First-principles data

Formula  Space group  System  Theory  Result  measured
InGaZnO4  R3m  Li substituting for Ga, 1 in 7  DFT-r2SCAN  calculated widest gap in the density of states around E_F 1.907 eV; calculated gap between the highest occupied and lowest unoccupied levels 0.000 eV  undoped InGaZnO4 (R-3m): band gap 3.27 eV (powder, optical gap)
LaSc2BiO6 (lanthanum scandium bismuth oxide)  Pmm2  V_Sc^{0} center, 30 atoms per supercell  DD-r2SCANH  calculated widest gap in the density of states around E_F 3.689 eV; calculated gap between the highest occupied and lowest unoccupied levels 3.689 eV; total magnetic moment per cell 1 Bohr magnetons; highest spin magnetic moment among all atomic sites 0.561 Bohr magnetons  -